tetragonal VOF(001) slab (space group #92), 9.1 Å film by r²SCAN -> net magnetization 0.67 Bohr magnetons per atom
triclinic ScBiS₂ (space group #1), neutral vacancy on the sulfur sublattice (site 4 of 4), 32-atom cell, from the pure elements by PET-OMAD-S (machine-learned potential) -> ΔEf 2.26 eV
Sc3ZrPd2 (space group P4/mmm) by PET-OMat-S (machine-learned potential) -> elastic stiffness coefficient c44 47.00 GPa, Poisson's ratio (Hill) 0.322, longitudinal sound velocity vl (polycrystalline) 4.691 km/s, isotropic aggregate VS 2.404 km/s, Debye characteristic temperature from elastic data 295.4 K
monoclinic WMoS₂Te₂ (space group #10), two-dimensional (2D) nanosheet, 1 layer by HISS (remark: doubtful) -> valence band maximum below the vacuum level 4.87 eV
U2W (space group I4/mmm), (100) surface, 8.5 Å film by HSE (remark: doubtful: it includes the strain energy of another functional's geometry) -> surface energy σ 2.28 J m⁻²
orthorhombic ZrAgZnSn (space group #47) by HSE12 -> electronic density of states near the Fermi level (within about 0.4 eV) 0.268 states/eV per atom
Cs8AgAuBr6 (space group Immm) by MACE-MPA-0 (machine-learned potential) -> formation energy from the elements -1.47 eV atom⁻¹
monoclinic SnGeO₃ (space group #14), two-dimensional (2D) nanosheet, 2 layers by r2SCAN+rVV10 -> valence band maximum below the vacuum level 6.11 eV
monoclinic InSb₃S₆ (space group #11), two-dimensional (2D) nanosheet, 2 layers by HSE06+D3(BJ) (remark: doubtful: the cells may differ in a second way, such as a distortion that only some of them made, so their differences needn't come from the stated change) -> electron affinity (EA) 4.40 eV
cubic CrMnRuAs(110) slab (space group #216), 8.3 Å film by GGA-PBEsol (remark: doubtful) -> work function Φ 4.50 eV
monoclinic Hf₂ZrTi₂S₁₀ (space group #12) by r2SCAN+D3(BJ) -> mean interlayer spacing ⟨d⟩ 5.783 Å
monoclinic CoAg₃Cu₂(100) slab (space group #12), 16.4 Å film by GGA-PBEsol -> surface energy σ 1.39 J m⁻²
Zr2S3 (space group R-3), (11-20) surface, 12.3 Å film by r2SCAN+SOC (remark: doubtful: it includes the strain energy of another functional's geometry) -> surface energy σ 0.83 J m⁻²
tetragonal MgYPd₅AsP (space group #99) by GGA-PBEsol -> longitudinal sound velocity vl (polycrystalline) 4.845 km/s, isotropic aggregate VS 2.288 km/s, Debye characteristic temperature from elastic data 304.0 K
YIr2P2, (100) film, about 8 Å thick (on the ordered crystal's own axes), with Rh for the outermost Ir by HISS -> electronic density of states near the Fermi level (within about 0.2 eV) 0.205 states/eV per atom
monoclinic Ti₅VC₂N₄ (space group #8), titanium-site hafnium (site 4 of 5), 1 in 15 by HSE -> electronic density of states near the Fermi level (within about 0.4 eV) 0.259 states/eV per atom
tetragonal Sr₂Pd₄PAs₃ (space group #115), neutral vacancy on the arsenic sublattice (4-fold site), 40-atom cell by HSE -> electronic density of states near the Fermi level (within about 0.4 eV) 0.410 states/eV per atom
GeTe, neutral vacancy on the tellurium sublattice in a sheet, 32-atom cell by HISS -> computed widest band gap in the vicinity of the Fermi level 1.791 eV, computed ε(lowest unoccupied) − ε(highest occupied) 1.791 eV
TaW2Mo8 (space group C2/m), (001) surface, 5.9 Å film by optPBE-vdW -> work function Φ 4.09 eV
YCo5 (space group P6/mmm) by GGA-PBEsol -> unit cell dimension a 4.828 Å, c 3.892 Å; vs experimental value: a = 4.914, c = 3.982 Å (diffraction)
monoclinic Al₂Ge₂O₇ (space group #15) by GGA-PBEsol -> atomic volume 11.7 Å^3/atom; vs experimental value: volume = 11.39 Å³/atom (diffraction)
tetragonal ZrCo₄Ge₆(001) slab (space group #121), 8.5 Å film by N12 -> electronic density of states near the Fermi level (within about 0.2 eV) 0.562 states/eV per atom
hexagonal TlBr (space group #194) by r²SCAN -> formation energy from the elements -1.04 eV atom⁻¹; vs experimental value: TlBr (Pm-3m): formation enthalpy = -172.4 kJ/mol (298 K)
Mg2Sn2P3As (space group C2), In substituting for Mg, 1 in 12 by r²SCAN -> unit cell dimension a 13.10 Å, unit-cell edge length b 5.939 Å, c 5.966 Å, average of the 4 shortest interatomic distances from the doping site 2.599 Å, relative change in mean atomic volume 0.930 %
monoclinic Be₂HgZnS₄(010) slab (space group #8), 9.2 Å film by r²SCAN -> surface energy σ 0.30 J m⁻²
tetragonal TaW₄Si₁₀ (space group #139), tungsten-site rhenium (site 1 of 2), 12.5% Re by optB88-vdW -> electronic density of states near the Fermi level (within about 0.4 eV) 0.175 states/eV per atom
TiSi2 (space group P3212), Pb substituting for Ti, 1 in 9 by HSE -> electronic density of states near the Fermi level (within about 0.4 eV) 0.292 states/eV per atom
hexagonal Ni₂Sn₃(0001) slab (space group #194), 12.4 Å film by TASK -> work function Φ 3.78 eV
pyrochlore Sc₂Mn₂O₇ by r²SCAN -> maximum local spin moment 2.672 μB
trigonal RbLiSnF₆(11-20) slab (space group #149), 8.1 Å film by r²SCAN -> computed direct band gap 3.077 eV
tetragonal Ru₂AuAl₃ (space group #123) by MS0 -> electronic density of states near the Fermi level (within about 0.2 eV) 0.216 states/eV per atom
MgSc2N (space group P63/mmc), (10-10) surface, 8.3 Å film by HSE -> computed energy gap 0.00 eV